FeWB (Pnma)
functional: DFT-PBE
lattice constant a: 5.847 Å
b-axis lattice constant: 3.156 Å
cell parameter along the c axis: 6.800 Å
experiment: a = 5.824, b = 3.164, c = 6.816 Å (300 K, synchrotron powder X-ray diffraction, on the paper's own axes)

ordered Si0.5Sn0.5 (Imm2)
functional: DFT (LDA)
lattice constant a: 4.172 Å
b-axis lattice constant: 4.221 Å
cell parameter along the c axis: 17.88 Å
mass density: 4.645 g cm⁻³
average nearest-neighbour interatomic distance: 2.521 Å

ordered PbTe0.5S0.5 (R-3m), (0001)-plane biaxial strain: +1.5%
functional: DFT-PBE
lattice constant a: 4.505 Å
cell parameter along the c axis: 21.42 Å
mass density: 7.596 g cm⁻³
average nearest-neighbour interatomic distance: 3.106 Å
minimum distance from S to its nearest neighbors: 3.054 Å
first-shell S bond distance (max.): 3.054 Å

zinc telluride (F-43m)
functional: DFT-PBE
lattice constant a: 6.183 Å
mass density: 5.423 g cm⁻³
average nearest-neighbour interatomic distance: 2.677 Å
experiment: a = 6.09 Å (zincblende, 300 K), density = 5.54 g/cm³ (286 K)

La2S2Te (I4/mmm), at 4 gigapascals
functional: DFT-PBEsol
lattice constant a: 4.421 Å
cell parameter along the c axis: 13.63 Å
mass density: 5.854 g cm⁻³
average nearest-neighbour interatomic distance: 2.894 Å
minimum distance from S to its nearest neighbors: 2.712 Å
first-shell S bond distance (max.): 2.712 Å

Sn8CuAu (C222)
functional: DFT-PBE
lattice constant a: 6.646 Å
b-axis lattice constant: 11.71 Å
cell parameter along the c axis: 6.526 Å
mass density: 7.914 g cm⁻³
average nearest-neighbour interatomic distance: 2.819 Å
minimum distance from Au to its nearest neighbors: 2.907 Å

Sc2InAlN4 (Pmmm), +1.5% biaxial strain in the (001) plane
functional: DFT-PBE
lattice constant a: 3.177 Å
b-axis lattice constant: 4.580 Å
cell parameter along the c axis: 6.293 Å
mass density: 5.219 g cm⁻³
average nearest-neighbour interatomic distance: 2.187 Å
minimum distance from N to its nearest neighbors: 2.110 Å

Tl3PBr6 (Fm-3m)
functional: DFT-PBE
lattice constant a: 11.30 Å
mass density: 5.169 g cm⁻³
average nearest-neighbour interatomic distance: 2.912 Å
minimum distance from Br to its nearest neighbors: 2.577 Å
first-shell Br bond distance (max.): 2.577 Å

SrLuCuS3 (Cmcm)
functional: DFT-PBE
lattice constant a: 3.907 Å
b-axis lattice constant: 13.05 Å
cell parameter along the c axis: 10.07 Å
mass density: 5.464 g cm⁻³
average nearest-neighbour interatomic distance: 2.509 Å
experiment: a = 3.911, b = 12.95, c = 10.021 Å (powder XRD, on the paper's own axes)

Zn6CdSe3Te4 (R3m), (0001)-plane biaxial strain: +1%
functional: DFT-r2SCAN
lattice constant a: 4.270 Å
cell parameter along the c axis: 72.42 Å
mass density: 5.453 g cm⁻³
average nearest-neighbour interatomic distance: 2.559 Å
minimum distance from Te to its nearest neighbors: 2.628 Å
first-shell Te bond distance (max.): 2.803 Å

Fe11Gd3B4 (P6/mmm)
functional: PBE+U
lattice constant a: 5.086 Å
cell parameter along the c axis: 10.08 Å

ordered Hg0.5Zn0.5Te (P3m1), uniaxial strain ε = +1% along [0001]
functional: DFT-PBEsol
lattice constant a: 4.423 Å
cell parameter along the c axis: 7.399 Å
mass density: 6.905 g cm⁻³
average nearest-neighbour interatomic distance: 2.692 Å
minimum distance from Hg to its nearest neighbors: 2.792 Å
first-shell Hg bond distance (max.): 2.804 Å